## N₂NiZr₂ (I4/mmm, No. 139), (001) facet, slab: large
RPBE results
RPBE-calculated hydrogen adsorption energy ΔE_H*: 0.337 eV

## Cu₁₆Ga₁₅MoS₈Se₂₄ (P1, No. 1)
r²SCAN results
K_0: 73 GPa

## O₄SnTi (P4̄2₁m, No. 113), spin polarisation off
HSE06 results
volume per atom: 11 A^3/atom

## HfN₂Zr₃ (P3̄m1, No. 164), neutral N vacancy, nitrogen-rich environment
r²SCAN results
defect formation enthalpy ΔH_f: 4.1 eV

## Cl₂F₂K₂Zn (I4/mmm, No. 139)
HSE06 results
calculated band gap: 6.1 eV

## Ca16Al24Cr3O60(SO4) (I-4)
r²SCAN results
net magnetization: 0.0 μB/atom

## AsTe₃Zr₃ (Cm, No. 8)
r²SCAN+rVV10 results
average surface energy of the equilibrium crystal shape: 0.72 J/m2
proportion of the equilibrium particle surface occupied by the dominant facet type: 45 %
flatness of the equilibrium crystal shape: 1.67
particle elongation (Gibbs–Wulff construction): 1.04
sphericity of the equilibrium crystal shape: 0.84
formation energy E_f of 5 nm NPs: -0.911 eV/atom

## L10 PtZn (P4/mmm, No. 123)
r²SCAN results
K_0: 198 GPa

## AgHg2AlTe4 (I-42m)
the study of doping limits (r²SCAN+rVV10, against HSE06's band edges) results
CBM energy minus n-type Fermi-level pinning energy: 0.13 eV
p-type pinning energy relative to the VBM: 0.31 eV
doping limit (lesser of n-type and p-type): 0.13 eV

## Ba₂La₂O₅ (Pnma, No. 62)
r²SCAN results
K_0: 67 GPa

## PrScGe (I4/mmm)
r²SCAN results
remark: 4f moments left out
net magnetization: 0.3 μB/atom
lab value: saturation moment per atom 0.7833 μB (polycrystal, 2 K, magnetization)

## BaIrZn₃ (Imma, No. 74), (010) facet
r²SCAN+rVV10 results
electron work function: 2.6 eV